Computed values

LDA+U predicts that LaLu2TiO6 [P3m1] has a net magnetic moment of 0.10 μB/atom.
PBE+U predicts that PdMn₃O₇ [P2₁/m, #11] has a net magnetic moment of 0.75 μB/atom.
LDA (VWN) gives AgNi [P4/mmm, #123] (-1.2% [001] uniaxial strain) a net magnetic moment of 0.13 μB/atom.
DFT (PBE) predicts that LuFe₂Pb₂ [I4/mmm, #139] has a net magnetic moment of 0.97 μB/atom.
DFT (PBE) gives AuCoAs [P-62m] a net magnetic moment of 0.33 μB/atom.
Experiment gives FeNi (alloy, Fm-3m) a saturation moment per atom of 1.64 μB (magnetic induction). DFT (PBE) predicts that FeNi [Pm-3m, #221] has a net magnetic moment of 1.74 μB/atom.
r2SCAN meta-GGA gives Mn₂Co₄GaSi [R-3m, #166] a net magnetic moment of 1.14 μB/atom.
HSE06 hybrid DFT predicts that a 2D form of Zr₂WVSe₈ has a net magnetic moment of 0.10 μB/atom.
DFT (PBEsol) predicts that CeLaFe₂Pb₂ [P4mm, #99] (remark: doubtful) has a net magnetic moment of 0.49 μB/atom.
AM05 predicts that BiNiO₂S [P4mm, #99] has a net magnetic moment of 0.00 μB/atom.
LDA+U gives CuRh₂O₄ [Fd-3m, #227] a net magnetic moment of 0.07 μB/atom.
DFT (PBE) gives MnSnNBi [P3m1] (remark: not the ground state) a net magnetic moment of 0.96 μB/atom.
Experimentally, CrO2 (P42/mnm) has a saturation moment per atom of 0.667 μB (rutile). DFT-LDA gives rutile CrO2 [P42/mnm] (remark: not the ground state) a net magnetic moment of 0.00 μB/atom.
DFT-LDA predicts that CoPt₇Ni₆ [C2/m, #12] (+1% [001] uniaxial strain) has a net magnetic moment of 0.47 μB/atom.
Measurements on Ni0.75Pd0.25 (alloy, Fm-3m) find a saturation moment per atom of 0.59 μB. r2SCAN meta-GGA gives PdNi₃ [Fm-3m, #225] a net magnetic moment of 0.59 μB/atom.
DFT (PBE) gives Cr₂Co₄Ta₂Si₇ [I4/mmm, #139] a net magnetic moment of 0.00 μB/atom.